Relaxed structures from a DFT study of Ba on W's site in WO3 (P21/c)

They can include metastable forms and reference structures, such as a clean host or a free molecule. Learned potentials proposed many of the starting structures, and made any amorphous part.

A periodic cell (BaO48W15, charge -4), relaxed in r2SCAN with forces of up to 0.30 eV/Å left:
64
Lattice="0 -10.3897 0 10.5708 0 0.0118 5.0934 -5.1948 7.7434" pbc="T T T"
O 9.175 -1.749 0.019
O 2.472 -11.241 1.381
O 10.122 -10.244 1.453
Ba 1.738 -8.966 1.464
O 7.705 -5.42 1.571
O 5.076 -4.968 1.639
W 6.544 -8.968 1.705
W 6.68 -3.911 1.733
W 1.309 -3.83 1.747
O 7.556 -10.632 1.806
O 4.954 -10.104 1.822
O 2.329 -5.604 1.758
O 10.3 -4.978 1.807
O 8.153 -8.049 1.991
O 5.621 -7.44 2.083
W 3.99 -11.694 2.173
W 9.191 -11.538 2.172
O 2.911 -3.091 2.188
O 8.131 -2.809 2.198
O 5.483 -2.42 2.24
O 10.786 -2.405 2.16
W 9.294 -6.498 2.255
W 3.923 -6.316 2.379
O 10.694 -7.464 2.599
O 3.393 -7.928 2.856
O 6.581 -9.248 3.839
O 6.571 -4.302 3.782
O 3.674 -11.336 3.891
O 9.326 -11.176 3.899
O 11.872 -4.203 3.869
O 11.857 -9.719 4.011
O 8.899 -6.141 3.951
O 3.978 -5.734 4.05
O 4.797 -13.243 5.229
O 7.741 -12.773 5.208
O 10.259 -13.147 5.501
O 10.275 -8.027 5.458
O 12.895 -7.585 5.512
W 6.411 -9.022 5.579
O 4.952 -7.943 5.55
W 6.535 -4.111 5.614
W 11.704 -3.823 5.586
O 12.843 -12.755 5.703
W 11.831 -9.341 5.691
O 7.608 -7.59 5.743
O 5.393 -10.611 5.876
O 10.652 -5.4 5.918
W 3.969 -11.852 5.963
W 8.941 -11.716 6.001
O 7.966 -10.168 6.048
W 9.262 -6.638 6.018
W 14.235 -6.478 6.074
O 5.357 -5.431 6.141
O 10.625 -10.621 6.212
O 13.354 -10.201 6.187
O 8.03 -5.02 6.168
O 13.241 -4.955 6.198
O 6.349 -13.43 7.016
O 11.56 -14.042 7.682
O 8.874 -12.2 7.698
O 14.607 -12.107 7.724
O 6.389 -8.872 7.72
O 11.731 -8.668 7.733
O 9.402 -6.92 7.735

A periodic cell (BaO48W15, charge -4), relaxed in r2SCAN with forces of up to 0.46 eV/Å left:
64
Lattice="0 -10.3897 0 10.5708 0 0.0118 5.0934 -5.1948 7.7434" pbc="T T T"
O 9.476 -6.87 0.038
O 9.833 -10.379 1.286
O 2.488 -10.954 1.381
O 7.69 -5.316 1.52
O 5.008 -4.915 1.537
W 6.543 -9.232 1.684
Ba 11.687 -8.946 1.746
O 2.364 -5.563 1.701
W 1.3 -4.05 1.675
O 7.519 -10.713 1.819
O 4.954 -10.09 1.832
O 10.257 -4.872 1.771
W 6.495 -3.89 1.798
O 5.669 -7.436 2.049
O 8.179 -8.064 2.064
W 3.811 -11.763 2.209
W 9.317 -11.798 2.207
W 4.049 -6.57 2.245
O 2.902 -3.003 2.163
O 8.123 -2.816 2.199
O 10.888 -2.387 2.156
O 5.489 -2.31 2.201
W 9.059 -6.471 2.313
O 3.23 -8.053 2.624
O 10.646 -7.045 2.799
O 6.503 -4.253 3.706
O 6.622 -9.309 3.811
O 11.914 -4.21 3.831
O 3.608 -11.297 3.913
O 9.393 -11.247 3.899
O 4.092 -5.957 3.91
O 8.588 -6.048 3.965
O 11.81 -9.741 4.227
O 4.826 -13.167 5.217
O 7.734 -12.785 5.17
O 10.164 -7.958 5.438
O 4.994 -8.005 5.464
O 12.921 -7.583 5.453
W 6.398 -14.019 5.567
O 10.299 -13.201 5.562
W 6.547 -9.131 5.557
W 11.85 -3.947 5.569
O 12.878 -12.805 5.698
W 11.682 -8.905 5.748
O 7.585 -7.62 5.741
O 10.589 -5.395 5.819
O 5.341 -10.608 5.877
W 9.213 -11.748 6.04
O 7.945 -10.288 5.974
W 3.969 -6.526 6.007
O 13.255 -5.077 6.041
W 14.353 -11.6 6.09
W 9.029 -6.365 6.064
O 5.346 -5.334 6.146
O 7.922 -4.964 6.22
O 10.546 -10.565 6.308
O 13.274 -10.205 6.318
O 6.417 -13.368 7.197
O 11.658 -14.157 7.664
O 8.947 -12.187 7.734
O 6.409 -8.924 7.672
O 11.684 -8.597 7.72
O 14.355 -7.091 7.654
O 9.298 -6.832 7.728

A periodic cell (BaO48W15, charge -2), relaxed in r2SCAN with forces of up to 0.31 eV/Å left:
64
Lattice="0 -10.3897 0 10.5708 0 0.0118 5.0934 -5.1948 7.7434" pbc="T T T"
O 9.486 -6.849 0.046
O 1.179 -3.624 0.016
O 3.913 -6.832 0.081
O 4.296 -1.919 0.125
Ba 1.234 -8.612 0.878
O 2.556 -10.915 1.254
O 7.66 -5.385 1.445
O 5.01 -4.857 1.513
W 6.621 -3.923 1.515
O 7.54 -10.65 1.722
O 10.035 -10.216 1.68
W 6.513 -9.177 1.719
O 2.342 -5.416 1.733
W 1.211 -3.988 1.745
O 10.209 -4.915 1.849
O 4.951 -10.137 1.883
O 8.107 -8.06 2.028
O 8.051 -2.815 2.105
O 5.595 -7.438 2.213
W 3.96 -11.859 2.26
W 9.258 -11.681 2.259
W 9.139 -6.551 2.319
W 4.046 -6.466 2.288
O 2.8 -2.9 2.257
O 5.517 -2.354 2.314
O 10.752 -2.366 2.284
O 3.018 -7.863 2.458
O 10.682 -7.307 2.617
O 6.394 -4.31 3.59
O 3.687 -11.369 3.947
O 11.78 -9.539 3.915
O 6.608 -9.283 3.882
O 11.764 -4.211 3.921
O 9.043 -11.364 4.001
O 8.75 -6.226 3.981
O 4.044 -5.894 3.983
W 6.418 -3.865 5.263
O 4.899 -13.166 5.485
W 11.669 -8.911 5.508
O 4.981 -7.868 5.532
O 10.196 -7.86 5.456
O 12.97 -7.558 5.453
O 10.141 -13.146 5.575
W 6.397 -9.015 5.608
O 7.953 -4.838 5.63
W 11.621 -3.83 5.631
O 7.437 -12.766 5.729
O 12.825 -12.807 5.725
O 5.291 -10.524 5.932
O 7.563 -7.552 5.862
W 9.066 -11.574 6.112
W 14.328 -11.62 6.079
O 10.537 -10.514 6.116
O 7.895 -10.167 6.138
W 14.37 -6.361 6.067
O 10.516 -5.351 6.068
O 13.181 -4.994 6.134
O 13.201 -10.221 6.162
O 5.38 -5.215 6.186
W 8.964 -6.374 6.319
O 11.712 -8.576 7.581
O 11.528 -14.015 7.727
O 14.355 -6.837 7.747
O 7.913 -5.28 7.685

A periodic cell (BaO48W15), relaxed in r2SCAN with forces of up to 0.42 eV/Å left:
64
Lattice="0 -10.3897 0 10.5708 0 0.0118 5.0934 -5.1948 7.7434" pbc="T T T"
O 3.811 -6.987 0.038
O 9.224 -1.857 0.021
O 9.308 -6.796 0.146
O 4.214 -1.82 0.059
Ba 0.975 -9.305 1.359
O 9.217 -10.175 1.455
O 4.931 -4.994 1.508
O 2.871 -10.743 1.565
O 7.82 -10.591 1.629
O 7.661 -5.373 1.587
W 6.432 -4.025 1.598
W 6.521 -8.958 1.736
O 2.313 -5.48 1.703
W 1.306 -3.948 1.702
O 5.318 -10.282 1.821
O 10.268 -4.805 1.807
O 10.916 -2.203 2.114
O 5.482 -7.5 2.151
W 3.997 -11.837 2.317
O 8.101 -7.954 2.269
W 3.81 -6.567 2.277
O 8.132 -2.971 2.312
O 2.898 -2.938 2.267
O 5.636 -2.455 2.301
W 9.219 -1.585 2.281
W 9.192 -6.435 2.357
O 2.915 -8.026 2.461
O 10.726 -7.243 2.504
O 6.602 -9.383 3.849
O 6.443 -4.503 3.772
O 9.28 -11.41 3.94
O 11.831 -4.201 3.877
O 3.902 -11.432 4.046
O 11.768 -9.747 3.996
O 3.943 -6.039 3.955
O 8.944 -5.987 4.051
O 7.807 -13.008 5.227
O 10.217 -8.013 5.431
O 12.94 -7.673 5.431
W 6.718 -4.017 5.439
O 4.97 -8.013 5.513
O 10.303 -13.208 5.633
O 12.985 -12.845 5.629
W 6.491 -9.039 5.564
W 11.775 -9.046 5.57
W 11.816 -3.846 5.601
O 4.992 -13.265 5.681
O 7.645 -7.643 5.672
O 7.893 -10.361 6.018
W 9.153 -11.68 6.113
O 5.333 -10.56 6.09
W 9.243 -6.548 6.132
W 14.453 -6.479 6.11
O 10.634 -5.399 6.086
O 13.214 -5.11 6.128
W 14.398 -11.566 6.183
O 10.573 -10.597 6.245
O 13.221 -10.224 6.235
O 5.352 -5.422 6.21
O 7.933 -5.084 6.322
O 5.882 -13.299 6.884
O 11.746 -13.93 7.738
O 6.458 -8.805 7.723
O 11.669 -8.657 7.663

A periodic cell (BaO120W39), relaxed in r2SCAN:
160
Lattice="5.0934 -10.3897 7.7434 -10.3788 -5.1948 -7.7494 5.4774 -10.3897 -7.7316" pbc="T T T"
O -3.578 -14.636 -11.637
O -1.094 -16.609 -11.546
O -6.529 -11.256 -11.523
W 1.592 -14.256 -9.954
W -3.732 -14.156 -9.999
O -5.276 -13.153 -10.019
O 0.036 -13.19 -9.966
O -2.548 -12.745 -9.985
O -0.003 -18.417 -9.903
O -2.627 -17.982 -9.929
O 0.44 -15.793 -9.465
W -1.127 -21.943 -9.362
O -2.246 -20.549 -9.392
W -1.098 -16.775 -9.433
O -4.842 -15.749 -9.427
O -2.235 -15.37 -9.387
W -0.985 -11.687 -9.392
W -6.367 -11.598 -9.42
O -4.849 -10.594 -9.438
O 0.479 -10.605 -9.37
O -7.547 -10.202 -9.362
O -2.205 -10.222 -9.388
O 1.525 -13.984 -7.805
O -3.824 -13.874 -7.814
O -3.744 -8.771 -7.811
O -1.202 -22.372 -7.663
O 1.473 -19.196 -7.74
O -1.117 -17.194 -7.715
O -1.11 -12.07 -7.699
O -6.4 -12.031 -7.711
O 4.212 -11.997 -7.72
O -6.285 -6.992 -7.746
Ba 1.98 -24.301 -6.527
O -7.941 -5.83 -6.197
O -2.731 -15.764 -6.134
W -3.981 -14.271 -6.116
W 1.619 -14.23 -6.059
O -0.09 -10.197 -6.052
O 5.139 -10.147 -6.061
W 1.455 -9.236 -6.075
W -3.68 -9.008 -6.063
O -5.353 -5.099 -6.054
O 2.477 -21.128 -5.986
O -0.171 -20.525 -6.025
W 1.252 -19.432 -6.013
O 2.571 -15.833 -6.028
O -0.072 -15.36 -6.003
O 5.189 -15.411 -6.027
O 2.559 -10.675 -6.046
O -2.681 -10.626 -6.021
O -5.325 -10.187 -6.029
O -2.327 -18.354 -5.632
O 0.32 -17.948 -5.557
W -1.224 -16.685 -5.607
O 3.028 -13.214 -5.639
O -4.953 -12.786 -5.56
O 0.345 -12.803 -5.598
W 4.279 -11.559 -5.571
W -6.415 -11.531 -5.556
O -2.21 -8.022 -5.619
O -4.85 -7.655 -5.592
W -1.246 -22.175 -5.456
W 4.12 -21.689 -5.502
O 2.973 -18.472 -5.55
W 4.068 -17.011 -5.527
O -2.334 -13.217 -5.547
O 5.709 -12.792 -5.546
W -1.219 -11.785 -5.514
O -7.494 -8.279 -5.462
O 2.945 -8.056 -5.512
O 0.41 -7.594 -5.537
W -6.581 -6.694 -5.529
W -0.998 -6.475 -5.544
O 0.29 -22.962 -5.31
O -3.863 -14.74 -4.046
O 1.449 -19.863 -3.908
O -1.314 -16.517 -3.855
O 6.658 -14.661 -3.881
O 1.419 -14.582 -3.917
O 1.372 -9.475 -3.893
O -3.86 -9.422 -3.902
O -3.859 -4.267 -3.934
O 4.131 -21.379 -3.787
O 4.045 -16.608 -3.814
O -1.182 -11.389 -3.798
O -6.487 -11.333 -3.807
O 4.093 -11.327 -3.82
O -1.208 -6.2 -3.818
O -0.156 -18.458 -2.262
W -3.708 -14.396 -2.329
O -2.723 -12.881 -2.332
W 1.486 -19.508 -2.182
W 6.648 -19.401 -2.2
O 5.108 -18.416 -2.164
O -2.808 -17.984 -2.164
O 2.504 -18.015 -2.189
O 7.779 -17.976 -2.187
W 1.359 -14.195 -2.202
W 6.59 -14.176 -2.195
O -5.538 -13.286 -2.168
O 5.068 -13.189 -2.225
O 2.49 -12.798 -2.176
W -3.966 -9.023 -2.199
W 1.354 -9.021 -2.199
O -0.206 -8.044 -2.169
O 2.482 -7.617 -2.209
W 1.343 -3.831 -2.203
O -0.204 -2.862 -2.201
O -2.78 -2.433 -2.211
O -0.182 -13.218 -2.138
O -2.796 -7.632 -2.146
O -4.993 -15.879 -1.844
O 8.162 -20.602 -1.702
W -1.132 -17.011 -1.702
W 4.035 -16.809 -1.66
O 0.236 -15.83 -1.736
O 5.541 -15.794 -1.674
O 2.852 -15.428 -1.686
W 4.041 -11.576 -1.693
O -5.039 -10.626 -1.659
O -2.454 -10.262 -1.685
O 2.837 -10.208 -1.679
W -1.248 -6.463 -1.664
O 0.254 -5.436 -1.696
O -2.421 -5.036 -1.711
O -2.417 -15.421 -1.581
W -1.262 -11.619 -1.648
O 0.233 -10.606 -1.587
O -4.808 -13.539 -0.91
O 1.287 -14.049 -0.051
O 6.541 -13.9 -0.062
O 1.394 -8.656 -0.05
O 6.626 -19.184 -0.033
O 4.005 -17.214 0.05
O 3.963 -12.033 0.007
O -1.325 -6.836 0.049
O 1.295 -3.596 -0.015
O -1.434 -12.075 0.069
O 7.598 -15.778 1.617
W 1.251 -14.517 1.649
O 2.379 -10.576 1.619
O 4.977 -10.202 1.609
O -0.221 -10.08 1.587
O 2.412 -15.871 1.665
O 4.996 -15.342 1.744
W 6.666 -14.253 1.661
W 1.464 -8.998 1.668
O 2.356 -5.503 1.702
W 1.194 -3.971 1.696
O 2.638 -13.168 2.145
O 0.04 -12.847 2.231
O 5.36 -12.801 2.189
W 3.852 -11.801 2.161
O 2.867 -8.008 2.205
O 0.163 -7.584 2.173
O -1.351 -13.234 2.552
O 6.53 -14.598 3.832
O 1.221 -9.415 3.818
O 3.794 -11.377 3.865
W 3.844 -11.62 6.038

A periodic cell (BaO48W15), relaxed in HSE06 with forces of up to 0.59 eV/Å left:
64
Lattice="0 -10.3897 0 10.5708 0 0.0118 5.0934 -5.1948 7.7434" pbc="T T T"
O 9.196 -1.597 0.023
O 3.963 -6.723 0.094
O 2.604 -10.638 0.954
Ba 1.04 -8.539 0.969
O 7.664 -5.321 1.478
W 6.58 -3.888 1.511
W 6.5 -9.124 1.699
O 5.011 -4.84 1.655
W 1.17 -3.95 1.692
O 7.549 -10.559 1.788
O 10.025 -10.227 1.816
O 2.387 -5.271 1.802
O 4.949 -10.112 1.862
O 10.21 -4.944 1.872
O 2.631 -2.625 1.993
O 8.022 -7.918 2.069
O 7.904 -2.724 2.064
W 3.924 -11.744 2.169
O 5.522 -7.466 2.188
O 10.626 -2.417 2.219
W 9.2 -11.676 2.284
W 4.021 -6.445 2.313
O 5.362 -2.377 2.272
O 2.919 -7.773 2.375
W 9.054 -6.446 2.423
O 10.523 -7.289 2.741
O 6.608 -4.309 3.743
O 3.657 -11.399 3.872
O 11.944 -9.63 3.87
O 6.544 -9.251 3.864
O 11.81 -4.066 3.879
O 8.997 -11.5 4.033
O 4.061 -5.977 4.025
O 8.664 -6.035 4.094
O 4.936 -13.223 5.412
O 10.269 -8.044 5.358
W 6.374 -3.915 5.383
W 11.874 -9.103 5.471
O 12.984 -7.662 5.462
O 10.169 -13.182 5.629
W 6.412 -9.008 5.576
O 4.974 -7.905 5.603
W 11.67 -3.8 5.586
O 12.894 -12.845 5.735
O 5.279 -10.589 5.85
O 7.652 -7.689 5.776
O 7.515 -13.031 5.896
O 10.568 -5.407 5.884
O 10.562 -10.557 6.041
W 9.287 -6.675 6.031
W 14.405 -11.661 6.054
W 9.108 -11.588 6.123
O 7.829 -10.313 6.061
W 14.363 -6.394 6.087
O 13.145 -5.072 6.062
O 13.217 -10.282 6.178
O 5.334 -5.255 6.242
O 7.884 -5.143 6.446
O 11.626 -8.661 7.566
O 8.258 -15.027 7.741
O 11.563 -14.065 7.706
O 14.622 -12.064 7.737
O 6.224 -8.921 7.7
O 9.407 -6.978 7.724

A periodic cell (BaO48W15, charge -1, net moment 1 μB), relaxed in HSE06 with forces of up to 0.19 eV/Å left:
64
Lattice="0 -10.3897 0 10.5708 0 0.0118 5.0934 -5.1948 7.7434" pbc="T T T"
O 9.486 -6.771 0.012
O 4.183 -1.561 0.011
O 4.026 -6.892 0.064
Ba 1.065 -8.916 1.177
O 2.589 -10.783 1.54
O 9.641 -10.271 1.53
O 7.683 -5.278 1.532
O 5.005 -4.959 1.547
W 6.457 -3.899 1.558
W 6.554 -9.101 1.721
W 1.308 -4.016 1.703
O 7.647 -10.663 1.813
O 2.375 -5.495 1.751
O 5.124 -10.183 1.93
O 10.271 -4.852 1.895
O 8.102 -7.957 2.029
O 2.841 -2.923 2.098
O 10.813 -2.322 2.137
W 3.851 -11.749 2.219
O 5.581 -7.515 2.152
O 8.05 -2.856 2.227
O 5.495 -2.407 2.187
W 9.212 -11.885 2.306
W 3.977 -6.564 2.278
W 9.108 -6.429 2.323
O 3.041 -7.993 2.417
O 10.623 -7.212 2.617
O 6.452 -4.356 3.746
O 3.675 -11.424 3.94
O 11.679 -9.606 3.93
O 6.703 -9.304 3.873
O 11.932 -4.145 3.873
O 9.204 -11.498 4.027
O 4.041 -6.066 3.963
O 8.703 -6.075 3.989
O 4.823 -13.259 5.345
O 10.203 -7.919 5.441
O 12.94 -7.656 5.403
W 6.204 -3.979 5.419
O 7.613 -12.879 5.54
W 11.63 -8.986 5.511
O 10.309 -13.198 5.64
W 6.633 -9.208 5.603
O 5.044 -7.987 5.576
W 11.898 -3.994 5.605
O 12.894 -12.841 5.773
O 5.322 -10.593 5.832
O 7.639 -7.681 5.803
O 10.543 -5.349 5.853
O 7.975 -10.343 6.048
W 14.43 -6.715 6.043
W 9.325 -11.763 6.108
W 14.329 -11.575 6.063
O 13.221 -10.2 6.144
W 9.015 -6.356 6.089
O 13.227 -5.13 6.063
O 10.636 -10.551 6.189
O 5.273 -5.354 6.211
O 7.812 -5.02 6.211
O 6.87 -13.038 6.761
O 11.652 -8.61 7.618
O 11.636 -14.143 7.723
O 6.364 -8.971 7.712
O 14.275 -7.06 7.718

A periodic cell (BaO48W15, charge -2), relaxed in HSE06 with forces of up to 0.44 eV/Å left:
64
Lattice="0 -10.3897 0 10.5708 0 0.0118 5.0934 -5.1948 7.7434" pbc="T T T"
O 4.042 -6.859 0.048
O 9.47 -6.829 0.013
O 4.13 -1.586 0.008
Ba 1.196 -8.835 1.158
O 7.7 -5.289 1.545
O 2.482 -10.88 1.557
O 9.959 -10.376 1.552
O 5.058 -4.939 1.576
W 6.526 -3.845 1.57
W 6.535 -9.256 1.723
W 1.29 -4.079 1.716
O 7.568 -10.68 1.845
O 2.407 -5.504 1.758
O 4.983 -10.159 1.927
O 10.286 -4.955 1.86
O 8.075 -8.02 2.029
W 3.795 -11.783 2.231
O 5.622 -7.512 2.188
O 2.848 -2.978 2.159
O 8.045 -2.807 2.18
O 10.801 -2.455 2.219
O 5.468 -2.39 2.157
W 9.302 -11.814 2.282
W 4.087 -6.555 2.305
W 9.062 -6.512 2.314
O 3.087 -7.951 2.461
O 10.584 -7.286 2.635
O 6.477 -4.336 3.736
O 11.741 -9.597 3.939
O 6.627 -9.315 3.889
O 11.887 -4.183 3.909
O 3.671 -11.45 3.968
O 9.247 -11.417 4.014
O 8.687 -6.121 3.992
O 4.103 -6.03 4.002
O 4.814 -13.3 5.354
O 7.634 -12.862 5.435
O 10.205 -7.939 5.447
O 12.954 -7.642 5.406
W 6.239 -3.975 5.41
W 11.668 -8.976 5.518
O 10.259 -13.188 5.616
W 6.492 -9.101 5.606
O 5.004 -7.992 5.597
W 11.759 -3.889 5.619
O 12.88 -12.854 5.776
O 7.628 -7.687 5.783
O 5.328 -10.627 5.869
O 10.548 -5.387 5.875
W 9.24 -11.628 6.102
W 14.348 -11.596 6.064
O 7.944 -10.323 6.064
W 14.355 -6.557 6.056
W 9.026 -6.377 6.078
O 13.214 -5.112 6.087
O 10.648 -10.544 6.182
O 13.232 -10.224 6.16
O 5.326 -5.362 6.214
O 7.839 -5.01 6.197
O 6.908 -12.995 6.694
O 11.69 -8.608 7.607
O 11.588 -14.192 7.717
O 6.361 -8.971 7.725
O 14.285 -7 7.719

A periodic cell (BaO48W15, charge -3, net moment 1 μB), relaxed in HSE06 with forces of up to 0.21 eV/Å left:
64
Lattice="0 -10.3897 0 10.5708 0 0.0118 5.0934 -5.1948 7.7434" pbc="T T T"
O 3.97 -6.889 0.039
O 9.439 -6.843 0.012
Ba 1.294 -8.873 1.273
O 2.458 -10.98 1.49
O 9.946 -10.308 1.532
O 7.711 -5.277 1.561
O 5.068 -4.92 1.598
W 6.546 -3.836 1.626
W 6.516 -9.238 1.714
W 1.299 -4.066 1.715
O 2.417 -5.516 1.771
O 10.302 -4.959 1.832
O 7.562 -10.655 1.866
O 4.956 -10.139 1.879
O 8.065 -8.007 2.055
O 5.615 -7.489 2.126
W 3.8 -11.792 2.234
O 2.872 -3.009 2.199
O 8.07 -2.766 2.151
O 5.468 -2.357 2.17
O 10.827 -2.437 2.164
W 9.328 -11.768 2.251
W 4.08 -6.524 2.323
W 9.072 -6.514 2.316
O 3.13 -7.94 2.598
O 10.588 -7.284 2.646
O 6.51 -4.231 3.746
O 3.626 -11.367 3.939
O 6.568 -9.3 3.869
O 11.862 -4.192 3.883
O 9.335 -11.364 3.964
O 11.78 -9.585 3.991
O 8.698 -6.096 3.985
O 4.156 -5.975 4.004
O 4.761 -13.222 5.232
O 7.776 -12.895 5.195
W 6.29 -3.76 5.439
O 10.228 -7.907 5.451
O 12.992 -7.634 5.475
O 10.299 -13.183 5.64
W 6.535 -9.148 5.599
W 11.689 -8.94 5.566
O 5.048 -7.93 5.622
W 11.804 -3.945 5.606
O 12.868 -12.853 5.741
O 7.646 -7.702 5.751
O 5.261 -10.564 5.878
O 10.531 -5.363 5.88
O 7.883 -10.361 5.996
O 13.205 -5.109 6.047
W 9.214 -11.727 6.081
W 14.321 -11.61 6.066
W 14.486 -6.516 6.068
W 9.003 -6.366 6.083
O 10.539 -10.522 6.171
O 13.177 -10.259 6.2
O 5.302 -5.226 6.238
O 7.823 -5.025 6.227
O 6.643 -12.986 6.869
O 11.685 -8.618 7.645
O 11.623 -14.189 7.71
O 6.409 -8.971 7.722
O 14.329 -6.934 7.732
O 9.239 -6.812 7.742

A periodic cell (BaO48W15, charge -4), relaxed in HSE06 with forces of up to 0.23 eV/Å left:
64
Lattice="0 -10.3897 0 10.5708 0 0.0118 5.0934 -5.1948 7.7434" pbc="T T T"
O 6.626 -3.479 0.017
O 9.132 -1.682 0.021
O 2.475 -11.141 1.364
O 10.099 -10.25 1.484
Ba 1.646 -8.889 1.515
O 7.748 -5.341 1.608
W 6.371 -9.06 1.716
O 5.117 -4.983 1.677
O 2.341 -5.576 1.812
W 6.657 -3.86 1.758
W 11.718 -3.891 1.763
O 7.542 -10.615 1.894
O 4.933 -10.156 1.918
O 8.085 -8.063 1.932
O 10.286 -4.991 1.916
O 5.596 -7.463 2.036
O 2.886 -3.101 2.135
O 10.77 -2.399 2.12
W 9.143 -11.504 2.192
O 8.12 -2.778 2.197
O 5.465 -2.409 2.22
W 3.824 -1.477 2.196
W 9.121 -6.601 2.285
W 3.917 -6.293 2.384
O 10.621 -7.387 2.617
O 3.388 -7.894 2.821
O 6.553 -4.247 3.805
O 3.554 -11.434 3.886
O 9.337 -11.2 3.91
O 6.556 -9.173 3.861
O 11.873 -4.108 3.884
O 8.721 -6.284 3.968
O 11.813 -9.668 4.051
O 3.98 -5.753 4.051
O 7.775 -12.793 5.228
O 4.783 -13.229 5.269
O 10.261 -8.002 5.517
O 12.909 -7.602 5.54
O 10.279 -13.111 5.565
W 6.328 -9.093 5.591
O 4.952 -7.919 5.6
W 6.512 -4.1 5.629
W 11.622 -3.896 5.603
W 11.805 -9.325 5.72
O 12.814 -12.802 5.844
O 5.307 -10.602 5.782
O 10.56 -5.394 5.79
O 7.581 -7.647 5.887
W 14.426 -11.906 5.998
W 8.928 -11.702 6.008
O 7.913 -10.187 6.013
W 9.149 -6.687 6.042
W 14.221 -6.471 6.079
O 5.324 -5.403 6.134
O 7.992 -5.038 6.137
O 10.584 -10.582 6.219
O 13.311 -10.219 6.183
O 13.191 -4.98 6.152
O 6.37 -13.442 7.026
O 11.466 -14.19 7.699
O 8.844 -12.134 7.697
O 14.622 -12.06 7.73
O 6.28 -8.991 7.737
O 9.399 -6.851 7.747

A periodic cell (BaO48W15, charge -3, net moment 1 μB), relaxed in HSE06 with forces of up to 0.18 eV/Å left:
64
Lattice="0 -10.3897 0 10.5708 0 0.0118 5.0934 -5.1948 7.7434" pbc="T T T"
O 6.648 -3.45 0.026
O 4.25 -1.672 0.014
O 9.162 -1.645 0.028
O 2.433 -11.124 1.404
O 10.151 -10.176 1.502
Ba 1.764 -8.8 1.566
O 7.71 -5.324 1.61
W 6.389 -9.175 1.712
O 5.094 -4.944 1.651
O 7.58 -10.616 1.831
O 2.306 -5.651 1.827
W 11.687 -3.917 1.76
W 6.725 -3.779 1.775
O 4.943 -10.223 1.904
O 7.972 -8.03 1.927
O 10.259 -5.003 1.927
O 5.539 -7.469 2.083
O 2.866 -3.151 2.111
O 10.778 -2.386 2.095
W 9.25 -11.477 2.171
O 8.159 -2.745 2.2
O 5.454 -2.414 2.212
W 3.776 -1.516 2.196
W 9.075 -6.604 2.274
W 3.962 -6.17 2.346
O 10.551 -7.448 2.568
O 3.694 -7.95 2.784
O 6.533 -9.219 3.843
O 6.554 -4.219 3.787
O 3.539 -11.477 3.887
O 9.35 -11.186 3.89
O 11.85 -4.118 3.87
O 11.828 -9.63 4.045
O 8.711 -6.293 3.96
O 3.933 -5.706 4.028
O 7.759 -12.778 5.247
O 4.789 -13.223 5.3
O 10.261 -7.992 5.526
O 12.921 -7.593 5.537
O 10.265 -13.11 5.56
W 6.301 -9.11 5.571
O 4.948 -7.919 5.592
W 6.512 -4.089 5.625
W 11.594 -3.908 5.592
W 11.806 -9.313 5.719
O 12.799 -12.818 5.849
O 5.288 -10.607 5.787
O 10.542 -5.396 5.798
O 7.564 -7.661 5.87
W 14.4 -11.917 6.015
W 8.925 -11.688 6.014
O 7.908 -10.179 5.999
W 9.121 -6.702 6.047
W 14.224 -6.453 6.077
O 5.317 -5.405 6.09
O 7.985 -5.044 6.118
O 10.582 -10.571 6.206
O 13.303 -10.219 6.182
O 13.174 -4.978 6.158
O 6.371 -13.485 7.062
O 11.436 -14.205 7.711
O 8.847 -12.103 7.706
O 6.264 -9.03 7.74
O 14.586 -12.055 7.75

A periodic cell (BaO48W15), relaxed in DD-RSH-CAM with forces of up to 0.47 eV/Å left:
64
Lattice="0 -10.3897 0 10.5708 0 0.0118 5.0934 -5.1948 7.7434" pbc="T T T"
O 9.186 -1.526 0.022
O 3.955 -6.651 0.079
O 2.62 -10.658 0.943
Ba 1.006 -8.6 0.975
O 7.701 -5.267 1.515
W 6.572 -3.887 1.51
W 6.491 -9.131 1.703
O 5.048 -4.874 1.69
W 1.173 -3.958 1.7
O 7.571 -10.515 1.861
O 10.037 -10.263 1.88
O 4.967 -10.139 1.858
O 2.423 -5.221 1.86
O 10.25 -4.986 1.897
O 7.845 -2.67 2.028
O 2.592 -2.595 1.978
W 3.909 -11.756 2.148
O 7.976 -7.862 2.052
O 5.477 -7.502 2.146
O 10.576 -2.459 2.17
O 5.315 -2.412 2.233
W 9.19 -11.697 2.293
O 2.882 -7.732 2.308
W 4.016 -6.448 2.305
W 9.041 -6.447 2.436
O 10.471 -7.334 2.723
O 3.656 -11.42 3.842
O 6.619 -4.265 3.754
O 11.953 -9.577 3.875
O 6.521 -9.185 3.878
O 11.777 -4.017 3.89
O 9.005 -11.582 4.035
O 4.068 -6.049 4.019
O 8.663 -6.055 4.105
O 5.007 -13.174 5.42
O 10.328 -7.987 5.375
W 6.397 -3.901 5.391
W 11.885 -9.109 5.478
O 13.034 -7.715 5.518
W 6.428 -8.997 5.585
W 11.683 -3.795 5.592
O 10.233 -13.132 5.697
O 12.956 -12.903 5.74
O 5.032 -7.86 5.675
O 5.223 -10.532 5.815
O 7.708 -7.736 5.805
O 7.571 -13.068 5.914
O 10.528 -5.356 5.873
W 14.414 -11.66 6.037
O 10.506 -10.505 5.996
O 7.781 -10.361 6.003
W 9.302 -6.663 6.029
O 13.123 -5.114 6
W 9.102 -11.581 6.114
W 14.37 -6.389 6.089
O 13.164 -10.344 6.156
O 5.307 -5.214 6.206
O 7.846 -5.179 6.463
O 11.608 -8.711 7.569
O 8.238 -15.047 7.723
O 11.605 -14.118 7.72
O 14.641 -12.041 7.703
O 6.25 -8.984 7.715
O 9.425 -6.943 7.711
